rhombohedral perovskite CsGeI3: calculated and measured properties

Lattice constant a: experiment: 8.358 Å (293 K, diffraction) | calculated: GGA-PBE 8.513 Å; DFT-LDA 8.129 Å; r2SCAN+D3 8.358 Å; PBE+D3 8.332 Å; HSE06+D3 8.235 Å; GGA-PBEsol 8.253 Å; r2SCAN-L 8.438 Å; rev-vdW-DF2 8.35 Å; optB86b-vdW 8.334 Å; PBE0 8.465 Å; HSE 8.464 Å; r²SCAN 8.444 Å; AM05 8.393 Å; vdW-DF2 8.682 Å